Computed values

At the DFT (LDA) level, hexagonal LaCl3 in P63/m (-2.4% biaxial strain in the (0001) plane) shows an energy difference ΔE with respect to the unstrained lattice of 4.589 meV per atom and an average in-plane stress (tensile positive) of -1.240 GPa.

According to PW91, TaTi5C4Si2 in P-3m1, No. 164 (shear strain of +6.75% between the [1-100] and [11-20] directions) has a near-Fermi-level density of states (DOS, window half-width ≈ 0.4 eV) of 0.306 states/eV per atom.

At the DFT-PBE level, LuAgPF in R3m, No. 160 shows an E_form of -1.55 eV per atom.

According to DFT-PBE, GeSb2SeTe3 in Imm2, No. 44 has a lowest optical phonon frequency at Γ (imaginary shown as negative) of -101.5 cm⁻¹.

At the CHGNet 0.3.0 (machine-learned potential) level, LuNi2B2C in I4/mmm, No. 139 (-1.5% isotropic strain within the (001) plane) shows a mean atomic volume of 10.3 Å³ per atom.

Measurements on unstrained GaP (F-43m) find a hole mass of 0.5 m_e (mean value). According to PBE+D3, cubic GaP (+2% strain along [110], no Poisson relaxation) has a m_h* (harmonic average over directions) of 0.205 m₀, an energy difference ΔE with respect to the unstrained lattice of 3.782 meV per atom and a σ (uniaxial, tension positive) of 2.999 GPa.

According to DFT-PBE, K2LaScTe4 in C2/m, No. 12 (remark: doubtful) has an electron effective mass m* of 0.61 m₀.

According to MACE-MPA-0 (machine-learned potential), ordered Hf0.2Zr0.8S2 in R-3m, No. 166 (remark: without LO-TO splitting) has an ω_max(Γ) of 326 cm⁻¹.

Experiment gives unstrained GaN (P63mc) a volume of 11.52 Å³/atom (diffraction). According to GFN1-xTB (tight binding), rock-salt GaN (-1.5% isotropic strain within the (001) plane) has a mean atomic volume of 10.8 Å³ per atom.

Experiment gives unstrained TiO2 (rutile, P42/mnm) a highest zone-centre phonon of 826 cm⁻¹ (Raman). According to DFT-PBEsol, TiO2 in Pnma, No. 62 (shear strain of +1.5% between the [100] and [001] directions) (remark: without LO-TO splitting) has an ω_max(Γ) of 1003 cm⁻¹.

At the WC level, AlSn in P63/mmc shows a calculated band gap of 0.00 eV.

According to DFT-PBEsol, BaPbSn2O6 in P4/mmm, No. 123 (ordered P4/mmm structure with 33% unlike-atom pairs) (remark: doubtful: it includes the strain energy of another functional's geometry) has an E − E(Fm-3m ordering) of 2.030 meV per atom.

At the DFT-PBEsol level, ordered Sn0.5Si1.5Ge3Pb in P31m, No. 157 (-2.4% isotropic strain within the (0001) plane) (remark: without LO-TO splitting) shows an ω_max(Γ) of 361 cm⁻¹.

At the DFT-r2SCAN level, A15 V3As in Pm-3n, No. 223 (+1% isotropic strain within the (110) plane) shows a mean atomic volume of 13.2 Å³ per atom.

At the DFT-PBEsol level, K2CuGaH6 in Fm-3m (at 3 GPa) shows a mean atomic volume of 10.1 Å³ per atom.

According to DFT-PBEsol, ordered Cd0.5Zn0.5Te in Pmm2, No. 25 has an electron effective mass m* of 0.06 m₀.

At the DFT-r2SCAN level, CoPd3 in P63/mmc, No. 194 shows a mean atomic volume of 14.2 Å³ per atom.

When K2TeCl6 (Fm-3m) is measured, the volume is 28.96 Å³/atom (diffraction). According to DFT-PBEsol, cubic K2TeCl6 has a mean atomic volume of 28.4 Å³ per atom.

According to DFT-PBE, YNb in Cm, No. 8 ([100] axis strained uniaxially by -3%) has a mean atomic volume of 24.5 Å³ per atom.

According to DFT-PBEsol, In5GaN6 in P3m1, No. 156 has a cell parameter a of 3.479 angstrom, a unit-cell parameter c of 16.96 angstrom, a ρ_calc of 6.798 g/cm³, a mean nearest-neighbour (NN) spacing of 2.100 angstrom, a shortest N–neighbor distance in the first coordination shell of 1.931 angstrom and a d_max from N to its first coordination shell of 2.180 angstrom.

According to GFN1-xTB (tight binding), ordered W0.5Mo0.5S1.5Se0.5 in P3m1, No. 156 (-4.5% isotropic strain within the (0001) plane) (remark: doubtful: it relaxed to a cell whose proportions differ from the given one's by over 8%) has a mean atomic volume of 16.4 Å³ per atom.

At the PET-OMAD-S+D3(BJ) (machine-learned potential) level, HfSSe in P3m1 shows a mean atomic volume of 21.4 Å³ per atom.

According to DFT (LDA), SnReSe4 in P3m1, No. 156 (at 0.5 GPa) has a near-Fermi-level density of states (DOS, window half-width ≈ 0.2 eV) of 0.574 states/eV per atom, a spin polarisation near the Fermi level of 33.45 % and a max. atomic spin moment m_s of 0.646 Bohr magnetons.

At the DFT-PBE level, InAlB2Sb4 in Cm (-3% biaxial strain in the (001) plane) shows a near-Fermi-level density of states (DOS, window half-width ≈ 0.2 eV) of 0.145 states/eV per atom.